{"compound": "NaZrO3", "space_group": "No. 12", "method": "r²SCAN", "volumetric mass density [g/cm³]": 4.050, "average nearest-neighbor distance ⟨dNN⟩ [Å]": 2.021, "a [Å]": 11.06, "lattice parameter b [Å]": 4.039, "c-axis lattice parameter [Å]": 7.063, "angle between the a and c axes of the conventional cell [°]": 122.5}
{"compound": "W4VRu", "space_group": "No. 123", "method": "r²SCAN", "computed band gap [eV]": 0.00}
{"compound": "Ti2IrAl3", "space_group": "No. 166", "method": "PBEsol", "density of states within about 0.2 eV of the Fermi energy [states/eV per atom]": 0.778, "Voigt–Reuss–Hill shear modulus [GPa]": 101.9, "polycrystalline Young's modulus (Hill) [GPa]": 251.2, "elastic tensor component C11 [GPa]": 271.2, "elastic tensor component C12 [GPa]": 82.09, "elastic tensor component C13 [GPa]": 96.66}
{"compound": "K5AuIBr3", "space_group": "No. 8", "method": "PBEsol", "electron effective mass m* [m_e]": 0.90}
{"compound": "BaCaPdO4", "space_group": "No. 10", "method": "vdW-DF3-opt1", "remark": "doubtful", "direction-averaged hole mass mh (harmonic mean) [m_e]": 1.281}
{"compound": "Ba2ZrTiO6", "space_group": "No. 225", "method": "rigid-ion Morse (force field)", "mean atomic volume [A^3/atom]": 13.7}
{"compound": "β-Y2Si2O7", "space_group": "C2/m", "system": "+2% biaxial strain in the (001) plane", "method": "PBEsol", "remark": "without LO-TO splitting", "ω_max(Γ) [cm⁻¹]": 1030}
{"compound": "CuHg2GaTe3S", "space_group": "Cm", "method": "LDA", "mean atomic volume [A^3/atom]": 27.5}
{"compound": "rutile-type ZrO2", "space_group": "P42/mnm", "system": "+3% biaxial strain in the (001) plane, other dimensions held", "method": "LDA", "computed band gap [eV]": 3.33, "measured": "unstrained ZrO2 (phase not stated): band gap = 5.8 eV (indirect)"}
{"compound": "rhombohedral LaCuO3", "system": "uniaxially strained by +1.2% along [0001]", "method": "mBEEF", "density of states within about 0.2 eV of the Fermi energy [states/eV per atom]": 0.260, "total energy per atom referenced to zero strain [meV atom⁻¹]": 0.211, "σ_uniaxial (tensile > 0) [GPa]": 2.133}
{"compound": "K5H4F", "space_group": "No. 166", "method": "r2SCAN+D3(BJ)", "low-frequency dielectric constant": 6.4}
{"compound": "β-BeO", "system": "-1.2% (001) biaxial strain", "method": "LMBJ", "computed band gap [eV]": 9.66, "measured": "unstrained BeO (bromellite, P63mc): band gap = 10.2 eV"}
{"compound": "Ga2AlBP4", "space_group": "R3m", "system": "-2.25% biaxial strain in the (11-20) plane", "method": "PBEsol", "remark": "doubtful", "low-frequency dielectric constant": 11.7}
{"compound": "TaMo2", "space_group": "No. 63", "method": "EAM (force field)", "incompressibility [GPa]": 237}
{"compound": "chalcopyrite CuInTe2", "system": "uniaxially strained by -2% along [100]", "method": "HSE06", "computed band gap [eV]": 0.98, "measured": "CuInTe2 (I-42d): band gap = 0.97 eV (single crystal, 300 K, direct, n-type, In-annealed, optical absorption)"}
{"compound": "Ba2PdLi", "space_group": "No. 160", "system": "lattice parameters set to Ba2NiLi values", "method": "r²SCAN", "density of states within about 0.2 eV of the Fermi energy [states/eV per atom]": 0.953, "average electron speed at the Fermi level [10⁵ m/s]": 2.874}
{"compound": "YSbO4", "space_group": "Cmmm", "method": "PET-OMAD-S (machine-learned potential)", "frequency of the lowest Γ-point optical mode (negative values denote imaginary frequencies) [cm⁻¹]": -75.95}
{"compound": "LuScGa4S8", "space_group": "C2/m", "method": "PET-MAD-S 1.6 (machine-learned potential)", "incompressibility [GPa]": 71}
{"compound": "KZn2AlO4", "space_group": "I-42m", "method": "HSE06", "electron effective mass m* [m_e]": 0.32}
{"compound": "CuHg2InTeS3", "space_group": "No. 1", "method": "HSE06", "formation enthalpy [eV atom⁻¹]": -0.40}
{"compound": "Ag2InBSe4", "space_group": "No. 82", "method": "HSE06", "formation enthalpy [eV atom⁻¹]": -0.35}
{"compound": "Sn2SiS2Se4", "space_group": "No. 156", "method": "HSE06+D3", "computed smallest valence-to-conduction band gap at the same k-point [eV]": 1.400}
{"compound": "MgTa3C", "space_group": "No. 221", "method": "PET-MAD-S 1.6 (machine-learned potential)", "polycrystalline longitudinal sound velocity [km s⁻¹]": 4.939, "polycrystalline transverse sound velocity [km s⁻¹]": 2.515, "Debye temperature from elastic constants [K]": 333.5}
{"compound": "YLuO2H2", "space_group": "No. 115", "method": "HSE06", "computed band gap [eV]": 4.87}
{"compound": "tetragonal Ag2CdI4", "space_group": "No. 121", "method": "PBEsol", "frequency of the lowest Γ-point optical mode (negative values denote imaginary frequencies) [cm⁻¹]": 32.31}
{"compound": "GeS", "space_group": "No. 36", "method": "vdW-DF3-opt1", "mean atomic volume [A^3/atom]": 20.3, "measured": "GeS (Pnma): volume = 20.48 Å³/atom (diffraction)"}
{"compound": "Zr2Cu3Si", "space_group": "No. 166", "method": "LDA", "remark": "doubtful: a missing or small moment may come from starting with too little spin, or none", "net magnetic moment μ [μ_B/atom]": 0.00}
{"compound": "InAl2NP2", "space_group": "No. 44", "method": "PBEsol", "remark": "without LO-TO splitting", "ω_max(Γ) [cm⁻¹]": 706}
{"compound": "InGa3AsSb3", "space_group": "Cm", "method": "PBEsol", "mean atomic volume [A^3/atom]": 22.7}
{"compound": "Pb2Ge2STe3", "space_group": "No. 160", "method": "PBEsol", "electron effective mass m* [m_e]": 0.15}
{"compound": "Mg5Ga", "space_group": "No. 155", "method": "LAK", "density of states within about 0.2 eV of the Fermi energy [states/eV per atom]": 0.370}
{"compound": "MgNiP", "space_group": "No. 187", "method": "HSE06", "formation enthalpy [eV atom⁻¹]": -0.59}